Simulation summary

When rock-salt LiBr (Fm-3m) is calculated with RPBE, the Hill-averaged Poisson ratio is 0.264, the longitudinal acoustic velocity (polycrystalline average) is 3.491 km/s, the speed of sound (shear waves, polycrystal) is 1.978 km/s and the θD from elastic constants is 233.2 K. Experiment gives it a Poisson's ratio of 0.256 (298 K, isotropic value quoted from compiled elastic data), a longitudinal speed of sound of 3.624 km/s (rock salt, 295 K, Hill average of single-crystal elastic constants, ultrasonic pulse), a transverse speed of sound of 2.07 km/s (at 298 K) and a Debye temperature of 247.8 K (rock salt, 300 K, from elastic constants, Hill average of room-temperature elastic constants).
We ran DFT (PBEsol) on AlSb (F-43m) (on the lattice of GaSb) and found that its Hill-averaged Poisson ratio is 0.288, its longitudinal acoustic velocity (polycrystalline average) is 4.759 km/s, its speed of sound (shear waves, polycrystal) is 2.595 km/s and its θD from elastic constants is 282.0 K. In experiments on unstrained AlSb (F-43m), the Poisson's ratio is 0.268 (isotropic average of measured elastic constants), the longitudinal speed of sound is 4.85 km/s (298 K), the transverse speed of sound is 2.84 km/s and the Debye temperature is 294 K.